Simulation summary

Calculations on HP3-silicon disulfide (constrained to the GeS2 lattice) with SevenNet-l3i5 (machine-learned potential) (remark: without LO-TO splitting) yield a highest-frequency Γ mode without LO–TO splitting of 481 cm-1. Experimentally, unstrained SiS2 (bulk chain structure of edge-sharing tetrahedra, Ibam) has a highest zone-centre phonon of 630 cm⁻¹ (Raman).

Calculations on TaNb3N4 in #25 with r²SCAN (remark: doubtful) yield a hole effective mass m_h* harmonically averaged over directions of 0.232 m₀.

With r²SCAN, we obtain for Rh2O3(III)-type indium oxide a distance from O to its farthest first-shell neighbor of 2.278 Å.

Calculations on wurtzite InP in P63mc with GFN1-xTB (tight binding) yield a volume per atom of 26.7 Å^3/atom. In experiments on InP (F-43m), the volume is 25.27 Å³/atom (diffraction).

Calculations on RbAgF3 in #221 (Pm-3m starting model) with SevenNet-0 (machine-learned potential) yield a formation enthalpy of -1.84 eV atom⁻¹.

With PBEsol, we obtain for scandium nitride in #186 (constrained to the GaN lattice) a calculated min. direct gap of 2.958 eV. Experimentally, unstrained ScN (rock-salt, Fm-3m) has a smallest direct gap of 2.1 eV.

With PBE, we obtain for HgPtF6 in #166 an average electron effective mass of 1.29 m₀.

With MACE-MPA-0 (machine-learned potential), we obtain for Li2AgAl3O6 in #12 a volume per atom of 9.5 Å^3/atom.

With MEAM (force field), we obtain for MnCoNi6 in #25 (remark: without LO-TO splitting) a highest-frequency Γ mode without LO–TO splitting of 296 cm-1.

With PBE, we obtain for spinel LiV2O4 (initial structure: Imma) a formation enthalpy of -2.35 eV atom⁻¹.

With SCAN, we obtain for C15 ZrV2 (under biaxial strain of +1% in the (110) plane) a calculated energy band gap of 0.00 eV. In experiments on unstrained ZrV2 (Fd-3m), the band gap is 0 eV (a metal, no gap).

Calculations on a two-dimensional structure of Al2SeS (under an in-plane biaxial strain of +1.5%) with RPBE yield an ionisation energy of 5.87 eV.